Eu2O2Se (P-3m1) (uniaxial strain ε = -3% along [11-20]) was studied in PBEsol+SOC, where its net magnetization equals 2.4 Bohr magnetons per atom.
C2SiZr (P3m1) was studied in DFT (r2SCAN), where its enthalpy of formation equals -0.1 eV atom⁻¹.
As measured, SrGa4 (I4/mmm) has a volume of 21.19 Å³/atom (diffraction). SrGa4 (Fmmm) was studied in DFT (r2SCAN), where its volume equals 21 Å^3/atom.
Within DFT (r2SCAN), Li2N2Ti (P-3m1) is found to have an ε(0) of 156.
Within r2SCAN+D3(BJ), Hf2Se3S (P-3m1) is found to have an average lattice thermal conductivity at room temperature of 8.009 W/mK, a κL perpendicular to c at room temperature of 10.79 W/mK, a c-axis lattice thermal conductivity at room temperature of 2.454 W/mK and an average κL at room temperature (isotopically pure) of 8.070 W/mK.
WTa5C6 (C222) was studied in MGGAC, where its calculated energy gap equals 0.0 eV.
Within r2SCAN+D4, Rb4SeTe (P4/mmm) (remark: doubtful) is found to have a mh* (harmonic average over directions) of 2.688 m_e.
Within GFN1-xTB (tight binding), Pt8Zr (I4/mmm) (remark: without LO-TO splitting) is found to have a highest phonon wavenumber at q = 0 (without LO–TO splitting) of 146 cm^-1.
Ba3OS2Se2Si (Cm) was studied in WC (remark: doubtful: it includes the strain energy of another functional's geometry), where its enthalpy of formation equals -1.9 eV atom⁻¹.
CdMg2O4Zn (R-3m) (uniaxial strain ε = +1% along [0001]) was studied in MACE-MPA-0 (machine-learned potential), where its E(ε) − E(0) equals 0.749 meV/atom and its uniaxial stress (tension positive) equals 2.242 GPa.
AlB2-type scandium diboride (under biaxial strain of +1.6% in the (0001) plane) was studied in hybrid DFT (HSE06) (remark: without LO-TO splitting), where its highest phonon wavenumber at q = 0 (without LO–TO splitting) equals 783 cm^-1.
Within DFT (LDA), PdAuO2 (P2/m) is found to have an electronic DOS in a window of about ±0.4 eV centered on the Fermi energy of 0.328 states/eV per atom.
AsCuPd (P4/nmm) (in the RhPdAs lattice) was studied in SOGGA11, where its electronic DOS in a window of about ±0.2 eV centered on the Fermi energy equals 0.546 states/eV per atom.
V2S3 (R-3c) (at 4 GPa) was studied in DFT (PBEsol), where its lowest q = 0 optical phonon frequency ν_opt (minus sign if imaginary) equals 148.3 cm^-1.
A15 IrMo3 (at 7.5 GPa) was studied in DFT (PBEsol), where its electronic DOS in a window of about ±0.2 eV centered on the Fermi energy equals 1.072 states/eV per atom.
PdPtTi (P6_3/mmc) was studied in DFT (PBEsol), where its volume equals 15 Å^3/atom.
Experimentally, unstrained PbTe (rocksalt, Fm-3m) has a smallest direct gap of 0.32 eV (300 K). Within DSH, rock-salt PbTe (Fm-3m) (+1.5% uniaxial strain along [110]) is found to have a calculated smallest direct gap of 0.985 eV.
Within LAK, Ag2HgS3SeSn (Cm) is found to have a volume of 27 Å^3/atom.
Cd2MnS3 (P63mc) was studied in hybrid DFT (HSE06) (remark: not the ground state), where its volume equals 25 Å^3/atom.
Within WC, Cd5MgS4SeTe (Cm) is found to have an enthalpy of formation of -0.7 eV atom⁻¹.
CaCu2SiS4 (I-42m) (+1.6% uniaxial strain along [100], other dimensions held) was studied in DFT (r2SCAN) (remark: without LO-TO splitting), where its highest phonon wavenumber at q = 0 (without LO–TO splitting) equals 507 cm^-1.
Within hybrid DFT (HSE06), GeSnO4 (P2/c) is found to have a calculated smallest direct gap of 3.481 eV.
SOF2 (Pca21) was studied in r2SCAN+D3(BJ) (remark: doubtful: two programs disagree under rVV10), where its lattice parameter along the a axis equals 5.525 Å.
CuGaSe4Si (I-4) was studied in DFT (PBEsol), where its mh* (harmonic average over directions) equals 0.341 m_e, its shear modulus (VRH average) equals 25.97 GPa, its Young's modulus E in the Hill approximation equals 65.14 GPa, its c11 equals 67.90 GPa and its c12 equals 23.36 GPa.